beta-ThNi2P2: theory against experiment

Lattice constant c
- calculated, r²SCAN: 8.957 Å
- expt.: 9.08 Å (Guinier X-ray powder diffraction)

Lattice constant a
- calculated, r²SCAN: 4.107 Å
- expt.: 4.085 Å (Guinier X-ray powder diffraction)